When FePt9Zn2 in P4/mmm is calculated with DFT-r2SCAN, the bulk modulus B0 is 240 GPa.
When Hf2SnC MAX phase in P63/mmc is calculated with DFT-r2SCAN, the bulk modulus B0 is 147 GPa. In experiments on it, the bulk modulus is 169 GPa (211 MAX phase, hexagonal, powder, 300 K, high-pressure energy-dispersive XRD in DAC).
We ran DFT-r2SCAN on Ba2Ga3Sn4Zn in P-4m2 and found that its bulk modulus B0 is 48 GPa.
We ran DFT-r2SCAN on As4Co3Cr in Pm and found that its bulk modulus B0 is 116 GPa.
We ran DFT-r2SCAN on Ag2GeInSr in Imm2 and found that its bulk modulus B0 is 60 GPa.
We ran DFT-r2SCAN on potassium hexaboride (KB6) in Pm-3m and found that its bulk modulus B0 is 139 GPa.
When Ga6Ni6Zr in Immm is calculated with DFT-r2SCAN, the bulk modulus B0 is 162 GPa.
We ran DFT-r2SCAN on Pt6ScSn in P4/mmm and found that its bulk modulus B0 is 219 GPa.
When Co2Fe2Ge in R-3m is calculated with DFT-r2SCAN, the bulk modulus B0 is 184 GPa.
When Co8Ga3Mn5 in R-3m is calculated with DFT-r2SCAN, the bulk modulus B0 is 174 GPa.
When Mg30NiFeO32 in P4/mmm is calculated with r2SCAN+U, the bulk modulus B0 is 168 GPa.
When Cu4Ga3GeLa2 in P-4m2 is calculated with DFT-r2SCAN, the bulk modulus B0 is 94 GPa.
When MgS12Ti6 in C2/m is calculated with DFT-r2SCAN, the bulk modulus B0 is 47 GPa.
We ran DFT-r2SCAN on Ca2Au2Zn in Immm and found that its bulk modulus B0 is 62 GPa.
When B4Ir3Zr in P63/m is calculated with DFT-r2SCAN, the bulk modulus B0 is 276 GPa.
When Ni5ZnGa2 in Cmmm is calculated with DFT-r2SCAN, the bulk modulus B0 is 188 GPa.
We ran DFT-r2SCAN on AgAlAu14 in P4/mmm and found that its bulk modulus B0 is 151 GPa.
When Ru3Sc2Y in P4/mmm is calculated with DFT-r2SCAN, the bulk modulus B0 is 139 GPa.
We ran DFT-r2SCAN on NSiTa3 in Cmcm and found that its bulk modulus B0 is 266 GPa.
When Pd5GeSb in P4/mmm is calculated with DFT-r2SCAN, the bulk modulus B0 is 161 GPa.
We ran DFT-r2SCAN on iridium(VI) oxide (IrO3) in P6322 and found that its bulk modulus B0 is 195 GPa.
When NaP15 in P-1 is calculated with r2SCAN+rVV10, the bulk modulus B0 is 26 GPa.
When α-sodium monouranate is calculated with DFT-r2SCAN, the bulk modulus B0 is 65 GPa.
When Ba2NP2Ru2 in C2/m is calculated with DFT-r2SCAN, the bulk modulus B0 is 84 GPa.